Calculated properties

Y5B (space group Cmcm) by r2SCAN → formation energy from the elements -0.1 eV/atom
Mn4Fe5 (space group P21/m, No. 11) by r2SCAN → maximum atomic magnetic moment μ_max 3.50 μ_B, magnetic polarization J 0.00 T, spin polarization ratio at the Fermi energy (absolute value) 0.00 %
Bi3RhZrIr3O14 (space group C2), (010) surface by r2SCAN → surface formation energy 1.2 J m⁻²
BiFe3O6 (space group Pna21, No. 33) by r²SCAN+U+rVV10 → formation energy from the elements -1.6 eV/atom
GeSb2O7 (space group P-4m2, No. 115) by r²SCAN+rVV10 → formation energy from the elements -1.3 eV/atom
BaZrO2 (space group P4mm, No. 99) by r2SCAN → calculated density 5.45 g/cm^3, energy relative to competing phases 47 meV/atom, cohesive energy per atom 6.30 eV/atom, N(EF) 0.17 per eV per atom
BaCa2MnPHF4 (space group P4/nmm, No. 129) by HSE06 → computed Eg^dir 1.61 eV
Co3Zn (space group Pm-3m, No. 221) by r2SCAN → formation energy from the elements 0.1 eV/atom
2H-tungsten sulfoselenide by HSE06 → computed Eg^dir 2.11 eV, computed E_gap with SO coupling 1.37 eV [experimental value: WSeS (P3m1): optical gap 1.84 eV (film, 1 layer, photoluminescence band centre); WSeS (alloy, P63/mmc): optical gap 1.77 eV (1 layer, micro-photoluminescence peak)]
YSe2F (space group P4/nbm, No. 125) by r²SCAN+rVV10 → volume 22 Å3/atom
wurtzite magnesium selenide (space group P63mc, No. 186) by the RPA on two polymorphs → random phase approximation correction to the energy above the starting structure 0.0 meV/atom, RPA energy relative to the starting structure 0.0 meV/atom, additional stabilization from the RPA relative to the starting structure 0.0 meV/atom
Hf3Te5 (space group R-3m, No. 166) by r²SCAN+rVV10 → volume 29 Å3/atom
W2MoN5 (space group C2/m, No. 12) by r2SCAN → formation energy from the elements -0.4 eV/atom
AuGaSiO5 (space group Pmma) by r2SCAN → volume 13 Å3/atom
GaO (space group Pbca) by the learned potential PET-MAD, at its own relaxed structure and not DFT's → equilibrium volume predicted by a machine-learned interatomic potential 14.31 Å3/atom, formation energy from a machine learning potential at its own optimized geometries -1.745 eV/atom, energy relative to competing phases from a machine-learning potential at its own optimized geometries -2 meV/atom
InCr2W2O3F9 (space group R32, No. 155) by r²SCAN+U → maximum atomic magnetic moment μ_max 2.35 μ_B, magnetic polarization J 0.00 T, lowest energy among non-FM spin configurations, referenced to FM -26 meV per magnetic atom